DFT (PBE) gives Te at the P position (Te(P)) in InGaPAs (R3m) (1/7 substitution) a lattice constant a of 4.189 Å, a lattice constant c of 20.55 Å, a mean distance from the doped site to its 4 nearest neighbours of 2.832 Å and a change in volume per atom of 3.706 %.

MACE-MPA-0 (machine-learned potential) predicts that C at the N position (C(N)) in Ga₂NP (R3m) (1/7 substitution) has a substitution energy of 1.41 eV.

PBE+D3(BJ) gives BiSbN₂F₂ (C2/c) (remark: doubtful) a hole mass (harmonic mean over directions) of 0.773 m_e.

rev-vdW-DF2 gives monoclinic germanium phosphide a volume of 20.7 Å³/atom. Experiment gives it a volume of 20.75 Å³/atom (90 K, diffraction).